Simulation summary

OFR2 gives Ti5C4N (Immm) (remark: doubtful: it includes the strain energy of another functional's geometry) an E_form of -1.26 eV/atom.

r2SCAN predicts that Zn2Cd2TeS3 (Cm, monoclinic) has an atomic volume of 24.5 Å³ per atom.

SevenNet-0+D3(BJ) (machine-learned potential) gives AlGaCu2S4 (I-4, tetragonal) (+1.5% uniaxial strain along [110]) an atomic volume of 18.2 Å³ per atom.

r2SCAN+D3(BJ) predicts that As10Te3 (R-3m, rhombohedral) (at 6 GPa) has a computed bandgap of 0.00 eV.

HISS predicts that manganese silicon nitride (MnSiN2) (P6_3/mmc, hexagonal) (remark: not the ground state) has a bulk elastic modulus of 242 GPa.

mBEEF predicts that Mn2Ge (P6_3/mmc, hexagonal) has a net magnetization of 2.13 μB/atom.

r2SCAN gives Al4Rh2Mn (P4/mmm, tetragonal) an E_form of -0.78 eV/atom.

PET-MAD-S 1.6 (machine-learned potential) predicts that NaInHfF6 (P312) (+1% biaxial strain in the (10-10) plane) has an atomic volume of 18.5 Å³ per atom.

r2SCAN predicts that NiCoPt6Fe4 (P4/mmm, tetragonal) (at 2 GPa) has an atomic volume of 13.6 Å³ per atom.

vdW-DF3-opt2 gives β-InSe (P63/mmc) (started as P63/mmc) a modulus of rigidity (Hill average) of 13.79 GPa, a VRH Young's modulus of 35.17 GPa, an elastic tensor component C11 of 61.84 GPa, an elastic tensor component C12 of 20.37 GPa and an elastic tensor component C13 of 11.68 GPa.

PBEsol+DMFT gives AlCo2 (P6_3/mmc, hexagonal) a largest paramagnetic-state d-shell local moment at long times of 0.708 Bohr magnetons, a maximum short-time (τ = 0) d-shell moment of 1.537 Bohr magnetons and a quasiparticle mass enhancement of 1.965.

PET-MAD-S 1.6 (machine-learned potential) predicts that BaTeH6 (C2, monoclinic) has an E_form of 0.20 eV/atom.

HSE06 gives LiLuPdGe (F-43m) a computed bandgap of 0.57 eV.

HSE06 predicts that BaMg2Au3 (P4/mmm) has an E_form of -0.52 eV/atom.

r2SCAN predicts that In5Ag (I4/mcm, tetragonal) (at 1 GPa) has an a of 7.132 angstrom, a lattice constant c of 11.51 angstrom, a mass per unit volume of 7.735 g/cm³, a mean nearest-neighbour distance of 2.962 angstrom, a smallest first-neighbour distance of silver of 2.878 angstrom and a longest Ag bond length in the first coordination shell of 3.004 angstrom.

r2SCAN predicts that Ru3CoAgAl4 (Fmm2) (+2.4% biaxial strain in the (001) plane) has a net magnetization of 0.31 μB/atom.

r2SCAN gives Al3InN2Sb2 (Cmm2, orthorhombic) an E_form of -0.39 eV/atom.

HSE06+BSE gives HfPbLa2O6 (R3, rhombohedral) (remark: doubtful) an EB of the lowest-lying direct exciton of 0.521 eV, an energy of the first bright exciton of 3.724 eV, an onset energy of strong light absorption (abs. coeff. 10/μm) of 3.648 eV, a reflectivity at 589 nm of 14.84 % and a 589 nm refractive index of 2.253.

HSE06 predicts that AgNbHf (I4mm, tetragonal) (on the lattice of HfZrAg) has a computed bandgap of 0.00 eV.

vdW-DF3-opt1 predicts that Ru2SrS6 (P-31m, trigonal) has a computed bandgap of 0.00 eV.

In experiments on unstrained NpSn3 (Pm-3m), the volume is 24.77 Å³/atom (diffraction). PBEsol gives NpSn3 (Pm-3m) (+1.5% biaxial strain in the (001) plane) an atomic volume of 24.2 Å³ per atom.

r2SCAN+rVV10 predicts that TiSnSSe3 (Cm) has an E_form of -0.86 eV/atom.

revM06 predicts that Cs2TlAlCl6 (Fm-3m) has a computed smallest valence-to-conduction band gap at the same k-point of 6.831 eV.

SG4 predicts that Ga4N2PAs (Pmm2) has a density of electronic states g(E) within roughly 0.2 eV on either side of the Fermi level of 0.065 states/eV per atom.

HSE06 predicts that GaZr6P2 (P-62m, hexagonal) (-1.5% biaxial strain in the (0001) plane) has a density of electronic states g(E) within roughly 0.2 eV on either side of the Fermi level of 0.226 states/eV per atom, a ΔE vs. the undeformed cell of 7.215 meV/atom and a direction-averaged in-plane stress σip (positive for tension) of -4.097 GPa.

r2SCAN predicts that Cd12Mo (Im-3, cubic) has a mass per unit volume of 8.549 g/cm³, a mean nearest-neighbour distance of 2.966 angstrom, an a of 8.249 angstrom and a ⟨dNN⟩ (Mo site, 12-fold coordination) of 2.966 angstrom.

HSE06 gives RbKCs2S6 (Cm, monoclinic) a computed smallest valence-to-conduction band gap at the same k-point of 2.659 eV.

PBEsol predicts that WRu3CoSi5 (P4mm) has an elastic tensor component C33 of 441.5 GPa, an elastic tensor component C44 of 72.56 GPa, a VRH Poisson's ratio of 0.351, a vL (polycrystal) of 6.322 km/s, a polycrystalline transverse sound velocity of 3.026 km/s and a Debye temperature from elastic constants of 439.1 K.

r2SCAN+D3(BJ) predicts that Ta2WS4Se2 (P-6m2, hexagonal) has an atomic volume of 20.3 Å³ per atom.

HSE06 predicts that In3Cs (I-4m2, tetragonal) (-0.5% uniaxial strain along [001]) has an average lateral strain of 0.081 %.

PET-OMAD-S (machine-learned potential) predicts that Tl2PBi (I-42d) has an elastic tensor component C44 of 19.18 GPa, a VRH Poisson's ratio of 0.344, a vL (polycrystal) of 2.622 km/s, a polycrystalline transverse sound velocity of 1.279 km/s and a Debye temperature from elastic constants of 133.4 K.

PBEsol predicts that Fe5Ta4Sc (P4/mmm, tetragonal) has an a of 3.026 angstrom, a lattice constant c of 15.26 angstrom, a mass per unit volume of 12.46 g/cm³ and a mean nearest-neighbour distance of 2.605 angstrom.